DFT results

Crystal & Space group & Case & Functional & Remark & Ionization potential (IP) [eV] & experimental value \\
\hline
AlAs (aluminum arsenide) & - & (110) surface plane, 4.1 Å slab & HSEsol & - & 6.2 & AlAs (F-43m): ionisation energy 6 eV \\
alpha-germanium monosulfide & - & 2D sheet, layer count 4 & DFT-LDA & - & 5.1 & GeS (orthorhombic (GeS-type, Pnma)): ionisation energy 5.7 eV (photoemission) \\
Ge (germanium) & - & (001) surface plane, hydrogen-terminated film, 12.8 Å thick & DFT (PBE) & - & 4.6 & - \\
(100)-oriented PbFCl-type SrFBr surface & - & 8.3 Å slab & DFT (PBEsol) & - & 6.0 & - \\
(11$\bar{2}$0)-oriented wurtzite zinc selenide surface & P6$_3$mc & 4.0 Å slab & DFT (PBEsol) & - & 6.0 & ZnSe (phase not stated): ionisation energy 6.82 eV (photothreshold) \\
(100)-oriented Ga$_3$NAs$_2$ surface & Imm2 & 3.7 Å slab & PW91 & - & 5.4 & - \\
Ge3Si & R3m & (11-20) surface, 6.0 Å film, hydrogen-capped & DFT-LDA & - & 4.7 & - \\
ZnGeN2 & R3m & (11-20) surface, 9.6 Å film & DFT (PBE) & - & 5.3 & - \\
potassium zinc phosphide (K$_{4}$ZnP$_{2}$) & R-3m & (11-20) facet, 8.5 Å thick film & HSE06 hybrid DFT & - & 3.0 & - \\
In2GaP3 & I-4m2 & (100) surface, 6.1 Å film & DFT (PBE) & - & 5.1 & - \\
TaNbAsP & Imm2 & (010) surface, 3.4 Å film & DFT (PBE) & - & 4.8 & - \\
InGa2As3 & Imm2 & (010) surface, 18.7 Å film & HSE03 & - & 5.2 & - \\
(010)-oriented ordered Mg$_{0.25}$Cd$_{0.25}$Zn$_{0.5}$O surface & Cm & 5.0 Å slab & PBE+D3(BJ) & - & 5.7 & - \\
matlockite (PbFCl) & P4/nmm & (100) surface, 8.1 Å film & RPBE & - & 6.7 & - \\
(100)-oriented ordered HgS$_{0.4}$Se$_{0.4}$Te$_{0.2}$ surface & Imm2 & 4.3 Å slab & DFT (PBEsol) & - & 5.1 & - \\
(010)-oriented GeSi$_2$N$_4$ surface & P2$_1$/m & 4.4 Å slab & PBE+D3(BJ) & - & 5.8 & - \\
SnO$_2$ (tin dioxide) & P3$_1$21 & (0001) surface plane, 8.3 Å slab & r2SCAN meta-GGA & - & 7.7 & SnO2 (rutile, P42/mnm): ionisation energy 8.5 eV \\
(100)-oriented TiGeO$_4$ surface & Cmmm & 9.6 Å slab & B3LYP & - & 8.8 & - \\
NaBiS$_2$ (sodium bismuth sulfide) & Fdd2 & (010) surface plane, 5.8 Å slab & DFT (PBE) & - & 4.9 & - \\
AlSb (aluminum antimonide) & - & (110) surface plane, 8.8 Å slab & SCAN & - & 5.1 & ionisation energy 5.22 eV (single crystal, (110) face, 2e+17 carriers per cm³, 300 K, p-type, photoemission threshold) \\
(001)-oriented cubic scandium nitride surface & - & 9.0 Å slab & DFT (PBE) & - & 3.5 & - \\
(110)-oriented rocksalt magnesium sulfide surface & Fm$\bar{3}$m & 9.2 Å slab & HSE06@PBE & - & 5.6 & - \\
YScAlN3 & P3m1 & (11-20) surface, 4.8 Å film & DFT (PBEsol) & - & 3.5 & - \\
Bi2Te2Se & R-3m & sheet, 3 layers & r2SCAN+D3(BJ) & - & 5.1 & - \\
greenockite (cadmium sulfide) & - & (10$\bar{1}$0) surface plane, 14.3 Å slab & HSE06@PBE & - & 6.6 & CdS (P63mc): ionisation energy 7.21 eV \\
(010)-oriented ordered Zr$_{0.25}$Hf$_{0.75}$O$_2$ surface & Cmmm & 10.4 Å slab & HSE06@PBE & - & 8.2 & - \\
(100)-oriented Al$_2$GaSb$_2$As surface & Imm2 & 10.7 Å slab & HSE06@PBE & - & 5.2 & - \\
CdCaCl$_4$ & C2/m & 2D sheet, layer count 2 & HSE06@PBE & - & 9.0 & - \\
In2GaAlAs4 & Cm & (010) surface, 8.4 Å film & LAK & - & 5.4 & - \\
SnSSe & C2/m & 2D sheet, layer count 2 & DFT-LDA & - & 6.3 & - \\
Sc$_2$F$_3$Br$_3$ & R3 & 2D sheet, layer count 5 & PBE0+D3(BJ) & doubtful: the step to a band edge, which was taken from another method's bands, may not hold here & 3.7 & - \\
Cd2HgTe3 & I-4m2 & (100) surface, 4.7 Å film & r2SCAN+D4 & - & 5.5 & - \\